compound; space group; system; theory; remark; result; expt.
gold; -; under biaxial strain of -2.25% in the (001) plane; r2SCAN meta-GGA; -; atomic volume 17.4 A^3/atom; unstrained Au (Fm-3m): volume 16.96 Å³/atom (diffraction)
orthorhombic FeNa5O4; Pmmn, No. 59; -; PBE+U; -; "length of lattice vector a 7.230 Å; b 7.473 Å; cell parameter along the c axis 5.477 Å"; -
MgCu2Te3; P3m1; -; PET-OMAD-S (machine-learned potential); -; atomic volume 27.1 A^3/atom; -
PbLaAlO4; I4mm; -; DFT (PBEsol); -; "C13 120.0 GPa; C33 222.8 GPa; C44 46.76 GPa; isotropic Poisson ratio (VRH) 0.325; longitudinal sound speed in the polycrystalline material 5.434 km s⁻¹; speed of sound (shear waves, polycrystal) 2.765 km s⁻¹"; -
tetragonal GaNaS2; I4/mcm, No. 140; -; DFT (PBEsol); -; me* 0.43 mₑ; -
LiC; Immm; +1% biaxial strain in the (010) plane; DFT (PBE); -; "harmonic mean of the directional hole effective masses 1.844 mₑ; strain energy 0.610 meV/atom; average of the two in-plane principal stresses (tension taken as positive) 0.896 GPa"; -
tetragonal SnCo2Sr2O7; P-421m, No. 113; -; r2SCAN meta-GGA; -; total magnetic moment per atom 0.00 μB/atom; -
SnSiC2; P63mc; -1.5% uniaxial strain along [0001], other dimensions held; DFT-LDA; doubtful: it includes the strain energy of another functional's geometry; strain energy -5.468 meV/atom; -
hexagonal AlW3C2; P63/mmc, No. 194; -; PET-OMat-S (machine-learned potential); -; heat of formation 0.07 eV per atom; -
VTiTe4; -; nanosheet; DFT (PBE); -; theoretical electronic band gap 0.00 eV; -
rutile TiO2; P42/mnm; +2.4% uniaxial strain along [001]; DFT (PBEsol); -; "orientationally averaged electronic relative permittivity εr,∞ 8.146; n_avg (long-wavelength limit, mean over directions) 2.854"; unstrained TiO2 (rutile, P42/mnm): electronic permittivity 7.37 (weighted mean over directions), refractive index 2.616 (at 589 nm, lower of two principal indices)
rhombohedral TiAl2SrO6; R32, No. 155; pressurized to 2.5 GPa; r2SCAN meta-GGA; -; theoretical electronic band gap 2.15 eV; -
SrTiO3; P4mm; -; HSE06 hybrid DFT; -; theoretical Eg (direct) 3.674 eV; SrTiO3 (cubic perovskite): smallest direct gap 3.75 eV (298 K, Gamma-Gamma)
monoclinic SnSi5C6; Pm, No. 6; -; PET-MAD-S 1.6 (machine-learned potential); -; "G_Hill 157.6 GPa; Hill-averaged Young's modulus 373.1 GPa"; -
Ge3Si3N8; R3; -1.2% biaxial strain in the (10-10) plane; DFT (PBE); -; me* 0.36 mₑ; -
ordered WSe1.5Te0.5; -; nanosheet; r2SCAN+rVV10; doubtful; electron affinity χ 3.90 eV; -
orthorhombic Pt2WSi3; Pmc21, No. 26; -; r2SCAN meta-GGA; -; D(E) averaged from about 0.4 eV below to about 0.4 eV above EF 0.193 states/eV per atom; -
Si4CGe3; Amm2; +1% uniaxial strain along [010], other dimensions held; revPBE; -; D(E) averaged from about 0.2 eV below to about 0.2 eV above EF 0.114 states/eV per atom; -
monoclinic PdCo; C2/m, No. 12; under biaxial strain of +1% in the (100) plane; DFT (PBE); -; total magnetic moment per atom 1.11 μB/atom; unstrained PdCo (Fm-3m): saturation moment per atom 1.16 μB (extrapolated to 0 K and infinite field, magnetic induction)
trigonal ordered MoS1.5Se0.5; P3m1, No. 156; uniaxial [1-100] strain of +3.6%; GFN1-xTB (tight binding); doubtful: it relaxed to a cell whose proportions differ from the given one's by over 8%; me* 0.80 mₑ; -
cubic potassium bromide; Fm-3m, No. 225; at the lattice parameters of KI; GW (G0W0@PBE); -; theoretical electronic band gap 6.78 eV; unstrained KBr (Fm-3m): band gap 7.4 eV
Ga3AlN3P; P3m1; -; DFT (PBE); -; heat of formation -0.43 eV per atom; -
SnS2; I4/m; -0.75% uniaxial strain along [001]; DFT-LDA; doubtful: the gap is so narrow that the bands may be inverted; me* 0.16 mₑ; -
monoclinic Mo2WNb; Pm, No. 6; -; PET-OMAD-S (machine-learned potential); -; atomic volume 15.9 A^3/atom; -
rhombohedral ordered CdS0.2Te0.8; R3m, No. 160; -; PET-MAD-S 1.6 (machine-learned potential); -; atomic volume 33.1 A^3/atom; -
tetragonal VSr2Ge2O8; P4bm, No. 100; -; PBE+U; -; largest single-site spin moment (m_max) 1.040 Bohr magnetons; -
cubic InPdCs; F-43m, No. 216; pressurized to 1.5 GPa; DFT (PBEsol); -; "D(E) averaged from about 0.2 eV below to about 0.2 eV above EF 0.433 states/eV per atom; average band velocity magnitude at EF 3.691 10⁵ m/s"; -
tetragonal ordered In0.8Al0.2P0.2As0.8; I4mm, No. 107; -; DFT (PBE); -; heat of formation -0.06 eV per atom; -
cubic SnYb3O; Pm-3m, No. 221; -; DFT (PBEsol); doubtful; atomic volume 20.2 A^3/atom; volume 22.63 Å³/atom (diffraction)
hexagonal AlZr4N3; P63/mmc, No. 194; pressurized to 10 GPa; DFT (PBEsol); -; ΔV/V0 -4.599 %; -
trigonal Sn2NbS6; P-3m1, No. 164; pressurized to 4 GPa; rVV10; -; ΔV/V0 -8.025 %; -
NaP2BiSe6; P21; +1% biaxial strain in the (001) plane, other dimensions held; DFT (PBE); -; me* 1.14 mₑ; -